Simulation summary

CdGa35Al3N39 (R3) / DFT (r2SCAN) / average volume per atom: 11 Å³ per atom
Sm2SnSb (R-3m) / DFT (r2SCAN) / average volume per atom: 32 Å³ per atom
Sr7HgSc16Se32 (Cm) / HSEsol / average volume per atom: 26 Å³ per atom
TiTaB3 (Cmcm) / DFT (PBEsol) / average volume per atom: 9 Å³ per atom
Li3InO3 (P1) / r2SCAN+rVV10 / average volume per atom: 10 Å³ per atom [experiment: Li3InO3 (P-3c1): volume = 9.91 Å³/atom (diffraction)]
Sc4AsS4 (I4/m) / r2SCAN+rVV10 / average volume per atom: 20 Å³ per atom
CuFe7Zr8F48 (C2/m) / r2SCAN+U / average volume per atom: 16 Å³ per atom
KCo2O4 (Pmmn) / r2SCAN+U / average volume per atom: 12 Å³ per atom
V2OF8 (C2/c) / r2SCAN+U+rVV10 / average volume per atom: 12 Å³ per atom
Zn2Al4Cr6Te15 (P31m) / r2SCAN+rVV10 / average volume per atom: 28 Å³ per atom
Ge10O17 (P1) / DFT (r2SCAN) / average volume per atom: 11 Å³ per atom
Sc10Ge6N (P-31m) / DFT (r2SCAN) / average volume per atom: 19 Å³ per atom